Calculated properties

formula; space group; system; measured; theory; remark; result
WC-type tantalum nitride; -; -; -; AM05; -; D(E) averaged from about 0.2 eV below to about 0.2 eV above EF 0.036 states/eV per atom
ZrMo₂N₃; P-3m1; -; -; RPBE; -; D(E) averaged from about 0.4 eV below to about 0.4 eV above EF 0.558 states/eV per atom
Hf2GeO6; Immm; -; -; SevenNet-0 (machine-learned potential); without LO-TO splitting; ω_max(Γ) 666 cm⁻¹
HfZr2GeO8; P-4m2; at 16 GPa; -; DFT (LDA); -; calculated bandgap energy 1.27 eV
GaInCu₂O₄; P-3m1; -; -; DFT (LDA); without LO-TO splitting; ω_max(Γ) 755 cm⁻¹
GaSb₃As₄; R3m; -; -; PET-OMat-S (machine-learned potential); -; atomic volume 34.1 Å³/atom
NbOTe; Cmmm; -; -; DFT (PBEsol); doubtful: it includes the strain energy of another functional's geometry; formation energy per atom -1.26 eV atom⁻¹
MgGeBr₅Cl; -; free-standing 2D crystal; -; DFT (PBEsol); -; "average nearest-neighbor distance ⟨dNN⟩ 2.453 angstrom; out-of-plane distance between the outermost atoms 2.985 angstrom; a-axis lattice constant 6.420 angstrom; lattice constant b 6.446 angstrom; mean distance d_avg of the 6 nearest atoms from the Mg site 2.620 angstrom"
cubic perovskite cesium lead bromide; -; -0.8% uniaxial strain along [111]; -; PW91; -; me* 0.22 m_0
Ga₂AgLiS₄; I-42m; -1.2% biaxial strain in the (001) plane; -; DFT (PBEsol); -; calculated direct band gap 1.548 eV
PbScY; I4/mmm; -; -; DFT (PBE); -; D(E) averaged from about 0.2 eV below to about 0.2 eV above EF 1.335 states/eV per atom
TiPO3; -; sheet; -; DFT (LDA); -; calculated bandgap energy 0.00 eV
RbLaO₂; R-3m; at 10 GPa; RbLaO2 (R-3m) at ambient pressure: volume 19.82 Å³/atom (diffraction); PET-OMat-S (machine-learned potential); -; atomic volume 20.6 Å³/atom
Mo₄S₅Se₃; Cm; -2.4% biaxial strain in the (100) plane; -; vdW-DF2; -; "hole effective mass (harmonic mean over directions) 1.143 m_0; strain energy Es 15.93 meV atom⁻¹; mean in-plane stress σ∥ (positive = tensile) -5.080 GPa"
beta-Sn3N4; P63/m; -; -; DFT (PBE); -; atomic volume 17.2 Å³/atom
Al₂Ga₂InP₅; R3m; -; -; DFT (PBEsol); -; atomic volume 21.2 Å³/atom